Computed values

* Ni₃Cu₇Sn₃ (space group P6₃): PBE formation enthalpy -0.06 eV atom⁻¹
* Cs2Pb2Cl3I3 (space group P-4m2): PBEsol directionally averaged hole effective mass (harmonic mean) 0.160 m0
* SiC (space group P6₃/mmc): WC cell volume per atom 8.5 Å³ per atom; vs measured: SiC (R3m): volume = 10.36 Å³/atom (diffraction)
* Au₂PbP₂ (space group Cmcm), -1.5% biaxial strain in the (001) plane: PET-OMAD-S (machine-learned potential) cell volume per atom 20.2 Å³ per atom; vs measured: unstrained Au2PbP2 (Cmcm): volume = 20.64 Å³/atom (diffraction)
* Cu2GePAs (space group P4mm): WC electronic density of states near the Fermi level (within about 0.2 eV) 0.357 states/eV per atom
* YSc₄N₅ (space group C2/m), +1% biaxial strain in the (001) plane: PBEsol energy difference ΔE with respect to the unstrained lattice 3.006 meV atom⁻¹, mean in-plane stress (negative in compression) 4.304 GPa
* Sc₂I₃Br₃ (space group R3): vdW-DF-cx (remark: without LO-TO splitting) highest-frequency Γ mode without LO–TO splitting 279 cm^-1
* NaCl-type NaBr: GW (G₀W₀@LDA) computed lowest direct bandgap 6.545 eV; vs measured: band gap = 7.1 eV
* HfWMo2N4 (space group P2/m), +1.5% biaxial strain in the (100) plane: r²SCAN cell volume per atom 10.6 Å³ per atom
* Cd₆SeSTe₄ (space group P3), +2.4% uniaxial strain along [1-100], other dimensions held: r²SCAN electron band mass 0.10 m0
* KLiS (space group P63/mmc): PBEsol elastic constant C33 38.70 GPa, elastic constant C44 19.97 GPa, isotropic Poisson ratio (VRH) 0.212, polycrystalline P-wave velocity 5.431 km s⁻¹, shear sound speed (polycrystalline) 3.284 km s⁻¹, θ_D from the mean sound velocity 384.3 K
* WReSSe₃, two-dimensional structure: PBE computed E_g 0.00 eV
* A15 V₃Ga, +1.8% shear strain between [001] and [110]: PBE electronic density of states near the Fermi level (within about 0.2 eV) 1.789 states/eV per atom, degree of spin polarisation around E_F -5.00 %, maximum local spin moment 0.196 μ_B, energy difference ΔE with respect to the unstrained lattice 0.116 meV atom⁻¹, σ_shear 0.229 GPa
* Ba₂TiSnO₆ (space group P4/mmm): rev-vdW-DF2 computed E_g 2.42 eV
* Zr3N2O3 (space group Cmcm), +2.4% biaxial strain in the (001) plane: PBE computed lowest direct bandgap 2.940 eV
* FeCoPd (space group I4mm): revTPSS electronic density of states near the Fermi level (within about 0.2 eV) 0.742 states/eV per atom, avg. Fermi velocity v_F 3.274 10⁵ m/s, degree of spin polarisation around E_F -63.63 %, maximum local spin moment 2.901 μ_B
* BaSrTa₂O₆ (space group Amm2), at 4 GPa: PBE a 7.740 Å, lattice constant b 3.163 Å, length of lattice vector c 10.87 Å, mass density 8.519 g/cm3, average nearest-neighbor distance ⟨d_NN⟩ 2.168 Å, shortest bond length from O to its first coordination sphere 2.008 Å
* rock-salt GaP (space group Fm-3m): GFN1-xTB (tight binding) cell volume per atom 18.6 Å³ per atom; vs measured: GaP (F-43m): volume = 20.24 Å³/atom (diffraction)
* TaReS4, sheet: PW91 VBM depth below vacuum 5.62 eV
* NbBr₄ (space group C2/m), +4.5% biaxial strain in the (100) plane: rev-vdW-DF2 cell volume per atom 30.1 Å³ per atom; vs measured: unstrained NbBr4 (C2/m): volume = 28.93 Å³/atom (298 K, diffraction)
* Hf3Nb2N5 (space group R-3m), +1% uniaxial strain along [1-100]: r²SCAN computed E_g 0.00 eV
* MgSnCSe (space group R3m): MACE-MPA-0 (machine-learned potential) bulk modulus B 54 GPa
* Cs₄CdNi₃F₁₂ (space group R3̄m), +3.6% biaxial strain in the (0001) plane, other dimensions held: r²SCAN total magnetic moment per atom 0.30 μB per atom
* MoNbTe₄ (space group P6̄m2): rev-vdW-DF2 mass density 7.480 g/cm3, average nearest-neighbor distance ⟨d_NN⟩ 2.768 Å, a 3.604 Å, length of lattice vector c 13.80 Å, mean distance between the niobium site and the 6 closest atoms 2.792 Å
* ScTaO₄ (space group P4̄m2), on the lattice of YTaO4: MS2 directionally averaged hole effective mass (harmonic mean) 1.661 m0
* HFeO₂ (space group Cmcm): PBEsol computed E_g 0.00 eV
* PbCdSe₂ (space group R3̄m): PBEsol cell volume per atom 25.2 Å³ per atom
* SiGe3O8 (space group C2), +2% uniaxial strain along [100]: r²SCAN cell volume per atom 14.7 Å³ per atom
* V4CoP (space group P4/mcc): PBE maximum local spin moment 0.000 μ_B
* Sn3S5Se (space group P3m1), -0.75% biaxial strain in the (0001) plane: PBE+D3(BJ) a 3.669 Å, length of lattice vector c 17.62 Å, mass density 4.813 g/cm3, average nearest-neighbor distance ⟨d_NN⟩ 2.594 Å, shortest bond length from Sn to its first coordination sphere 2.582 Å, distance from Sn to its farthest first-shell neighbor 2.680 Å
* scheelite-type YVO₄: GW (G₀W₀@PBE) computed lowest direct bandgap 4.705 eV; vs measured: YVO4 (zircon, I41/amd): band gap = 3.8 eV (single crystal, optical absorption and reflectance)
* FeCoO₄, two-dimensional structure: r²SCAN total magnetic moment per atom 0.50 μB per atom